{"compound": "Ta2NbGa2", "space_group": "#127", "method": "DFT-PBEsol", "density of states within about 0.2 eV of the Fermi level [states/eV per atom]": 0.340, "shear modulus (Hill average) [GPa]": 114.4, "Young's modulus (Hill average) [GPa]": 287.0, "elastic constant C11 [GPa]": 331.8, "elastic constant C12 [GPa]": 126.8, "elastic constant C13 [GPa]": 135.2}
{"compound": "Sc2AlHg", "space_group": "#225", "method": "DFT (r2SCAN)", "volume [Å³ per atom]": 20.6}
{"compound": "Li6As2O6SeS", "space_group": "#146", "method": "HISS+SOC", "calculated smallest direct gap [eV]": 3.955}
{"compound": "silver tetrathioarsenate (Ag3AsS4)", "space_group": "#31", "method": "DFT (r2SCAN)", "volume [Å³ per atom]": 22.6, "lab value": "volume = 22.33 Å³/atom (diffraction)"}